DFT results

compound; symmetry; functional; volume per atom [Å3/atom]; measured
rock salt hafnium nitride; Fm3̄m, No. 225; rSCAN; 11.6; volume 11.53 Å³/atom (diffraction)